{"compound": "cubic perovskite RbCdF3", "system": "Vac_Cd^{×}, supercell of 40 atoms", "method": "r²SCAN", "remark": "doubtful", "net spin magnetization integrated over the cell [μ_B]": 2}
{"compound": "Nb3CN2", "space_group": "P-6m2", "system": "Vac_C^{×}, supercell of 24 atoms", "method": "GGA-PBE", "N(E) within ~0.4 eV of EF [states/eV per atom]": 0.334}
{"compound": "R-phase BiFeO3", "method": "BLYP", "remark": "not the ground state", "net magnetic moment μ [μB per atom]": 0.72, "expt.": "BiFeO3 (perovskite): saturation moment per atom = 0.01 μB (in a saturating field, 5 K, weak ferromagnetism of canted antiferromagnet, epitaxial film, SQUID magnetometry)"}
{"compound": "Be2Br3Cl", "space_group": "Cm", "method": "LDA", "remark": "doubtful: it includes the strain energy of another functional's geometry", "mixing energy relative to BeBr2 and BeCl2 in the Ibam structure [meV/atom]": 2.155}
{"compound": "gallium aluminum arsenide (GaAl3As4)", "space_group": "P-3m1", "system": "(11-20) surface, 3.7 Å thick", "method": "PET-OMAD-S (machine-learned potential)", "surface formation energy [J m-2]": 0.27}
{"compound": "lithium cobalt fluoride (LiCoF4)", "space_group": "P21/c", "method": "r²SCAN", "remark": "not the ground state", "shortest interatomic distance d_min [Å]": 1.821}
{"compound": "GaAl2P2As", "space_group": "Imm2", "system": "(010) surface, 5.9 Å film", "method": "PBE+D3(BJ)", "remark": "doubtful: it includes the strain energy of another functional's geometry", "surface formation energy [J m-2]": 1.23}
{"compound": "L10 NiFe", "space_group": "P4/mmm", "system": "(101) surface, 12.3 Å film", "method": "LDA", "N(E) within ~0.2 eV of EF [states/eV per atom]": 0.859, "spin polarization P close to the Fermi level [%]": -55.90, "maximum local spin moment [μ_B]": 2.784}
{"compound": "Sc2Ge2Te5", "space_group": "P-3m1", "system": "Sb_Te (next to 6 Ge), on 1 of 20 sublattice sites", "method": "rev-vdW-DF2", "cell parameter a [Å]": 4.152, "cell length c [Å]": 17.08, "mean dopant–neighbour distance over the 6 closest atoms [Å]": 2.877, "volume change per atom [%]": -0.746}
{"compound": "cubic SrCl2", "method": "HSE06@PBE", "calculated Eg^dir [eV]": 6.868, "expt.": "band gap = 7.5 eV"}
{"compound": "indium gallium sulfide (InGaS3)", "space_group": "Cm", "system": "(010) surface, 5.8 Å thick", "method": "HSE06@PBE", "calculated Eg^dir [eV]": 3.019, "expt.": "bulk InGaS3 (P61): band gap = 2.73 eV (imaging spectroscopic ellipsometry)"}
{"compound": "hafnium zirconium oxide (HfZrO4)", "space_group": "P21", "system": "(001) surface, 15.9 Å thick", "method": "GGA-PBEsol", "remark": "doubtful: it includes the strain energy of another functional's geometry", "surface formation energy [J m-2]": 2.66}
{"compound": "scandium boride (ScB2)", "system": "(11-20)-oriented film, thickness ~8 Å, Mg replacing the outermost Sc atoms", "method": "GGA-PBEsol", "average nearest-neighbor distance [Å]": 1.941, "geometric thickness (center to center of the outermost atoms) [Å]": 6.300, "first-neighbor distance from a substitutional site to the film's host atoms [Å]": 2.516}
{"compound": "chalcopyrite AgAlS2", "space_group": "I-42d", "system": "(110) surface, 6.0 Å film", "method": "GGA-PBEsol", "valence band maximum below the vacuum level [eV]": 6.11}
{"compound": "HgZn2S3", "space_group": "P3m1", "system": "P substituting for S (site 5 of 6), 1 in 18", "method": "r²SCAN", "cell parameter a [Å]": 3.902, "cell length c [Å]": 19.63, "mean dopant–neighbour distance over the 4 closest atoms [Å]": 2.400, "volume change per atom [%]": -0.109}
{"compound": "In2GaAl2Sb5", "space_group": "Imm2", "system": "(100) surface, 4.5 Å film", "method": "GGA-PBEsol", "valence band maximum below the vacuum level [eV]": 4.90}
{"compound": "hafnium carbide (HfC)", "system": "(001)-oriented film, thickness ~14 Å, Nb replacing the outermost Hf atoms", "method": "GGA-PBEsol", "N(E) within ~0.2 eV of EF [states/eV per atom]": 0.200}
{"compound": "vanadium chromium oxide (VCr2O6)", "space_group": "P42/mnm", "system": "(001) surface, 4.3 Å thick", "method": "GGA-PBEsol", "maximum local spin moment [μ_B]": 1.982}
{"compound": "WMo3Se4Te4", "space_group": "Pm", "system": "As_Te (site 4 of 4), doped with 12.5% arsenic", "method": "rev-vdW-DF2", "remark": "doubtful", "net spin magnetization integrated over the cell [μ_B]": 0.294, "maximum local spin moment [μ_B]": 0.044}
{"compound": "Be2TeSe", "space_group": "P-4m2", "method": "PBE+D3(BJ)", "average electronic part of the relative permittivity": 6.878, "n_avg (long-wavelength limit, mean over directions)": 2.623}
{"compound": "Ga6P3As2Sb", "space_group": "P3m1", "system": "Vac_Ga^{×} (next to 1 As and 3 P), supercell of 36 atoms", "method": "GGA-PBE", "average outward displacement of the defect's nearest neighbors [Å]": -0.145, "maximum host-atom displacement Δr_max [Å]": 0.346}
{"compound": "cesium potassium bromide (CsKBr2)", "space_group": "P4/mmm", "method": "GGA-PBE", "crystal density [g/cm³]": 3.599, "average nearest-neighbor distance [Å]": 3.677, "mean separation ⟨d⟩ between potassium and its 8 closest neighbors [Å]": 3.677, "mean separation ⟨d⟩ between cesium and its 8 closest neighbors [Å]": 3.677}
{"compound": "palladium nickel silicide (PdNiSi2)", "space_group": "P4mm", "system": "(110) surface, 4.6 Å thick", "method": "GGA-PBEsol", "average nearest-neighbor distance [Å]": 2.340, "extent of the slab's atomic coordinates along the surface normal [Å]": 2.574, "shortest interatomic distance d_min [Å]": 2.263}
{"compound": "Fe3Ni2 intermetallic", "space_group": "R-3m", "system": "(0001) surface, 8.2 Å thick", "method": "GGA-PBE", "average nearest-neighbor distance [Å]": 2.358, "extent of the slab's atomic coordinates along the surface normal [Å]": 7.128, "shortest interatomic distance d_min [Å]": 2.321}
{"compound": "zirconium titanium carbide (ZrTi2C3)", "space_group": "Immm", "method": "GGA-PBE", "heat of formation [eV atom⁻¹]": -0.83}
{"compound": "GeSb2Te4", "system": "Pb substituting for Sb (site 2 of 2) in a sheet, 12.5% Pb", "method": "HSE06", "remark": "doubtful", "workfunction [eV]": 5.02}
{"compound": "delafossite CuInO2", "space_group": "R-3m", "system": "Sn_In, on 1 of 7 sublattice sites", "method": "GGA-PBE", "ΔE_sub [eV]": 0.48}
{"compound": "tungsten carbide (W2C)", "space_group": "P-31m", "system": "P_C (site 1 of 2), on 1 of 9 sublattice sites", "method": "PET-OMat-S (machine-learned potential)", "ΔE_sub [eV]": 2.26}
{"compound": "W3S4Se2", "space_group": "P3m1", "system": "Se_i^{×}, supercell of 36 atoms", "method": "PBE+D3(BJ)", "maximum host-atom displacement Δr_max [Å]": 1.704}
{"compound": "aluminum chloride (AlCl3)", "system": "Se_Cl in a sheet, with 4.17% selenium and +1% equibiaxial strain in the sheet plane", "method": "LDA", "valence band maximum below the vacuum level [eV]": 7.06}
{"compound": "Hf3CN2 (10-10)", "space_group": "P6322", "system": "14.2 Å thick", "method": "GGA-PBEsol", "workfunction [eV]": 3.83}
{"compound": "lutetium iron vanadium oxide (LuFeVO4)", "space_group": "R3m", "system": "Va_O^{×} (next to 3 Lu and 1 V), supercell of 28 atoms", "method": "GGA-PBE", "average outward displacement of the defect's nearest neighbors [Å]": -0.042, "maximum host-atom displacement Δr_max [Å]": 0.162}